{"formula": "PbSi5C6", "sg": "P3m1", "xc": "DFT (PBE)", "cell parameter a [Å]": 3.194, "unit-cell parameter c [Å]": 15.88, "calculated density [g/cc]": 4.967, "mean nearest-neighbour (NN) spacing [Å]": 1.911}
{"formula": "Ti2Ni2GeSi", "sg": "P2_1/m", "case": "-1% biaxial strain in the (010) plane", "xc": "r2SCAN meta-GGA", "cell parameter a [Å]": 6.122, "unit cell dimension b [Å]": 3.714, "unit-cell parameter c [Å]": 6.973, "calculated density [g/cc]": 6.575, "mean nearest-neighbour (NN) spacing [Å]": 2.402, "min. Ni–1NN distance [Å]": 2.285}
{"formula": "In2GaPAs2", "sg": "Cm", "xc": "DFT (PBEsol)", "cell parameter a [Å]": 13.74, "unit cell dimension b [Å]": 4.151, "unit-cell parameter c [Å]": 5.879, "calculated density [g/cc]": 5.256, "mean nearest-neighbour (NN) spacing [Å]": 2.457, "conventional unit-cell parameter β [degrees]": 115.2}
{"formula": "V2SeS", "sg": "C2/m", "case": "-2.25% uniaxial strain along [010]", "xc": "DFT (PBEsol)", "cell parameter a [Å]": 13.57, "unit cell dimension b [Å]": 3.139, "unit-cell parameter c [Å]": 5.725, "calculated density [g/cc]": 6.375, "mean nearest-neighbour (NN) spacing [Å]": 2.357, "min. V–1NN distance [Å]": 2.284}
{"formula": "Cd2Zn6S7Se", "sg": "P3m1", "case": "+0.8% biaxial strain in the (0001) plane", "xc": "DFT (PBEsol)", "cell parameter a [Å]": 3.910, "unit-cell parameter c [Å]": 25.49, "calculated density [g/cc]": 4.529, "mean nearest-neighbour (NN) spacing [Å]": 2.355, "min. S–1NN distance [Å]": 2.312, "longest S–neighbour distance in the first coordination sphere [Å]": 2.498}
{"formula": "ZrTiNbN3", "sg": "Imm2", "case": "-0.8% biaxial strain in the (001) plane", "xc": "DFT (PBEsol)", "cell parameter a [Å]": 3.066, "unit cell dimension b [Å]": 4.359, "unit-cell parameter c [Å]": 9.396, "calculated density [g/cc]": 7.247, "mean nearest-neighbour (NN) spacing [Å]": 2.150, "min. Ti–1NN distance [Å]": 2.102}
{"formula": "Y3Si6N11", "sg": "P4bm", "case": "-2.25% biaxial strain in the (110) plane", "xc": "DFT (PBEsol)", "cell parameter a [Å]": 9.817, "unit-cell parameter c [Å]": 4.738, "calculated density [g/cc]": 4.288, "mean nearest-neighbour (NN) spacing [Å]": 1.801, "min. Si–1NN distance [Å]": 1.649, "longest Si–neighbour distance in the first coordination sphere [Å]": 1.741}
{"formula": "VF2Cl", "sg": "P4/mmm", "case": "+0.5% biaxial strain in the (110) plane", "xc": "DFT (PBE)", "cell parameter a [Å]": 3.890, "unit-cell parameter c [Å]": 4.800, "calculated density [g/cc]": 2.843, "mean nearest-neighbour (NN) spacing [Å]": 2.059, "min. Cl–1NN distance [Å]": 2.400, "longest Cl–neighbour distance in the first coordination sphere [Å]": 2.400}
{"formula": "WSeTe", "sg": "Cm", "case": "-1.6% biaxial strain in the (001) plane", "xc": "rVV10", "cell parameter a [Å]": 27.85, "unit cell dimension b [Å]": 3.416, "unit-cell parameter c [Å]": 6.033, "calculated density [g/cc]": 9.225, "mean nearest-neighbour (NN) spacing [Å]": 2.635, "min. Te–1NN distance [Å]": 2.737}
{"formula": "MoSeTe", "sg": "R3m", "xc": "PBE+D3(BJ)", "cell parameter a [Å]": 3.395, "unit-cell parameter c [Å]": 19.73, "calculated density [g/cc]": 7.649, "mean nearest-neighbour (NN) spacing [Å]": 2.596}
{"formula": "rutile zinc difluoride", "xc": "DFT (PBE)", "cell parameter a [Å]": 4.801, "unit-cell parameter c [Å]": 3.175, "calculated density [g/cc]": 4.691, "mean nearest-neighbour (NN) spacing [Å]": 2.067, "min. F–1NN distance [Å]": 2.067, "longest F–neighbour distance in the first coordination sphere [Å]": 2.070, "lab value": "a = 4.703, c = 3.134 Å (296 K), density 4.84 g/cm³ (tetragonal)"}
{"formula": "CaMgCuO3", "sg": "Imm2", "xc": "DFT (PBEsol)", "cell parameter a [Å]": 3.072, "unit cell dimension b [Å]": 3.748, "unit-cell parameter c [Å]": 11.58, "calculated density [g/cc]": 4.384, "mean nearest-neighbour (NN) spacing [Å]": 1.972, "min. Cu–1NN distance [Å]": 1.869}
{"formula": "Pt3Fe", "sg": "P4/mmm", "case": "+1.2% biaxial strain in the (001) plane", "xc": "DFT (PBE)", "cell parameter a [Å]": 3.965, "unit-cell parameter c [Å]": 3.820, "calculated density [g/cc]": 17.73, "mean nearest-neighbour (NN) spacing [Å]": 2.753, "min. Pt–1NN distance [Å]": 2.753, "longest Pt–neighbour distance in the first coordination sphere [Å]": 2.804, "lab value": "unstrained Pt3Fe (isoferroplatinum, Pm-3m): density 18.41 g/cm³ (calculated from X-ray cell)"}
{"formula": "CuAl2B6", "sg": "C2/m", "case": "-2.4% biaxial strain in the (001) plane", "xc": "DFT (PBEsol)", "cell parameter a [Å]": 8.056, "unit cell dimension b [Å]": 2.932, "unit-cell parameter c [Å]": 6.302, "calculated density [g/cc]": 4.092, "mean nearest-neighbour (NN) spacing [Å]": 1.901, "min. Al–1NN distance [Å]": 2.289}
{"formula": "SnGe3", "sg": "P6_3mc", "case": "+1% biaxial strain in the (0001) plane", "xc": "DFT (PBEsol)", "cell parameter a [Å]": 4.208, "unit-cell parameter c [Å]": 13.62, "calculated density [g/cc]": 5.351, "mean nearest-neighbour (NN) spacing [Å]": 2.527, "min. Sn–1NN distance [Å]": 2.607, "longest Sn–neighbour distance in the first coordination sphere [Å]": 2.643}
{"formula": "NaBiTi2O6 (NBT)", "sg": "P4mm", "xc": "DFT (PBE)", "cell parameter a [Å]": 5.362, "unit-cell parameter c [Å]": 4.617, "calculated density [g/cc]": 5.301, "mean nearest-neighbour (NN) spacing [Å]": 1.958, "lab value": "Na0.5Bi0.5TiO3 (alloy, rhombohedral perovskite, R3c): density 6.01 g/cm³ (ceramic, X-ray density, powder XRD Rietveld)"}
{"formula": "SnSi4Ge5", "sg": "I-4m2", "case": "+1% uniaxial strain along [001]", "xc": "DFT (PBEsol)", "cell parameter a [Å]": 3.983, "unit-cell parameter c [Å]": 28.54, "calculated density [g/cc]": 4.359, "mean nearest-neighbour (NN) spacing [Å]": 2.432, "min. Ge–1NN distance [Å]": 2.409, "longest Ge–neighbour distance in the first coordination sphere [Å]": 2.587}
{"formula": "DyFeGe", "sg": "Pnma", "xc": "DFT (PBE)", "cell parameter a [Å]": 6.992, "unit cell dimension b [Å]": 4.253, "unit-cell parameter c [Å]": 7.285}
{"formula": "rhombohedral BaTiO3", "sg": "R3m", "case": "+3% uniaxial strain along [0001]", "xc": "DFT (PBEsol)", "cell parameter a [Å]": 5.633, "unit-cell parameter c [Å]": 7.149, "calculated density [g/cc]": 5.914, "mean nearest-neighbour (NN) spacing [Å]": 2.057, "min. Ba–1NN distance [Å]": 2.790, "longest Ba–neighbour distance in the first coordination sphere [Å]": 2.983, "lab value": "unstrained BaTiO3 (P4mm): density 6.017 g/cm³; unstrained BaTiO3 (R3m): a = 5.656, c = 6.953 Å (diffraction)"}
{"formula": "Y2FeGe4O12", "sg": "P-1", "xc": "PBE+U", "cell parameter a [Å]": 5.023, "unit cell dimension b [Å]": 7.208, "unit-cell parameter c [Å]": 8.138}
{"formula": "BiGaO3", "sg": "C2/m", "case": "-0.8% uniaxial strain along [001]", "xc": "DFT (PBE)", "cell parameter a [Å]": 12.43, "unit cell dimension b [Å]": 3.240, "unit-cell parameter c [Å]": 7.114, "calculated density [g/cc]": 7.870, "mean nearest-neighbour (NN) spacing [Å]": 2.052, "min. O–1NN distance [Å]": 1.947}
{"formula": "MnMoAs2Cl2", "sg": "Cm", "xc": "rev-vdW-DF2", "cell parameter a [Å]": 11.66, "unit cell dimension b [Å]": 3.295, "unit-cell parameter c [Å]": 6.066, "calculated density [g/cc]": 5.301, "mean nearest-neighbour (NN) spacing [Å]": 2.439, "conventional unit-cell parameter β [degrees]": 91.84}
{"formula": "Ga3AlP2As2", "sg": "Cm", "case": "-1.5% uniaxial strain along [001]", "xc": "DFT (PBE)", "cell parameter a [Å]": 13.22, "unit cell dimension b [Å]": 3.995, "unit-cell parameter c [Å]": 6.782, "calculated density [g/cc]": 4.221, "mean nearest-neighbour (NN) spacing [Å]": 2.403, "min. Al–1NN distance [Å]": 2.387}
{"formula": "Ta2SiS2", "sg": "R-3m", "case": "-0.5% biaxial strain in the (0001) plane", "xc": "PBE+D3(BJ)", "cell parameter a [Å]": 3.486, "unit-cell parameter c [Å]": 25.77, "calculated density [g/cc]": 8.342, "mean nearest-neighbour (NN) spacing [Å]": 2.496, "min. Ta–1NN distance [Å]": 2.490, "longest Ta–neighbour distance in the first coordination sphere [Å]": 2.507}